{"compound": "Cu1 In1 O2", "space_group": "No. 156", "method": "PBE", "volume [Å3/atom]": 15, "observed": "Cu1 In1 O2 (R-3m): volume = 13.60 Å³/atom (diffraction)"}
{"compound": "S2 Se4 Sn3", "space_group": "No. 164", "system": "P-3m1 chemical order, 17% hetero-pairs", "method": "PBE+D3(BJ)", "volume [Å3/atom]": 25}
{"compound": "Ga1 In3 Se3 Te1", "space_group": "No. 156", "system": "(0001) in-plane biaxial strain of -1.2%", "method": "PBE+D3(BJ)", "volume [Å3/atom]": 29}
{"compound": "Bi1 O6 Pb2 Sc1", "space_group": "No. 25", "method": "r2SCAN", "volume [Å3/atom]": 15}
{"compound": "MgMnTe2", "space_group": "P-4m2", "method": "r²SCAN+rVV10", "volume [Å3/atom]": 32}
{"compound": "Cu3 In2 Ni3", "space_group": "No. 160", "system": "at p = 3 GPa", "method": "r2SCAN", "volume [Å3/atom]": 13}
{"compound": "gamma-Co2SiO4", "system": "at p = 12 GPa", "method": "PET-OMat-S (machine-learned potential)", "volume [Å3/atom]": 9, "observed": "Co2SiO4 (Pnma) at ambient pressure: volume = 10.56 Å³/atom (diffraction)"}
{"compound": "Al3 As3 In1 N1", "space_group": "No. 8", "system": "(001) in-plane biaxial strain of +2%", "method": "CHGNet 0.3.0 (machine-learned potential)", "volume [Å3/atom]": 21}
{"compound": "Cl6 Cs2 La1 Na1", "space_group": "No. 123", "method": "MACE-MPA-0 (machine-learned potential)", "volume [Å3/atom]": 35}
{"compound": "Fe1 Mn1", "space_group": "No. 221", "method": "CHGNet 0.3.0 (machine-learned potential)", "volume [Å3/atom]": 11}
{"compound": "Cu1 H1", "space_group": "No. 186", "method": "r2SCAN", "volume [Å3/atom]": 8, "observed": "volume = 8.36 Å³/atom (diffraction)"}
{"compound": "Ga1 In4 P1 Sb4", "space_group": "No. 8", "method": "r2SCAN", "volume [Å3/atom]": 32}
{"compound": "Cu2 S3 Se1 Sn1 Zn1", "space_group": "No. 1", "system": "P1 chemical order, 50% hetero-pairs", "method": "PBEsol", "volume [Å3/atom]": 20}
{"compound": "Mo1 O9 W2", "space_group": "No. 65", "system": "(001) in-plane biaxial strain of -0.75%", "method": "PBEsol", "volume [Å3/atom]": 15}
{"compound": "spinel ZnIn2O4", "space_group": "Fd-3m", "system": "+1% biaxial strain in the (001) plane", "method": "MACE-MPA-0 (machine-learned potential)", "volume [Å3/atom]": 13}
{"compound": "Ba1 O6 Sc1 Sr1 Ta1", "space_group": "No. 129", "method": "PBEsol", "volume [Å3/atom]": 13}
{"compound": "B2 RbCl", "system": "ε_[110] = +1.2%, uniaxial", "method": "PBEsol", "volume [Å3/atom]": 30, "observed": "unstrained RbCl (Fm-3m): volume = 35.60 Å³/atom (diffraction)"}
{"compound": "Ge1 O6 Ti2", "space_group": "No. 21", "method": "PBE", "volume [Å3/atom]": 19}
{"compound": "α′-FeCo", "method": "PBE", "volume [Å3/atom]": 11, "observed": "volume = 11.66 Å³/atom (diffraction)"}
{"compound": "Ba1 O6 Sr1 Ti2", "space_group": "No. 38", "system": "ε_[001] = -0.75%, uniaxial", "method": "rigid-ion Morse (force field)", "remark": "doubtful", "volume [Å3/atom]": 12}
{"compound": "Hg1 S4 Zn3", "space_group": "No. 115", "system": "(001) in-plane biaxial strain of -2.4%", "method": "Stillinger-Weber (force field)", "volume [Å3/atom]": 21}
{"compound": "Fe3 Mn1 Ni12", "space_group": "No. 123", "system": "(001) in-plane biaxial strain of -0.8%", "method": "MEAM (force field)", "volume [Å3/atom]": 11}
{"compound": "Bi3 In2 Sb1", "space_group": "No. 187", "method": "PBE", "volume [Å3/atom]": 32}
{"compound": "Cu2 Ga1 In1 O4", "space_group": "No. 164", "method": "rSCAN", "volume [Å3/atom]": 12}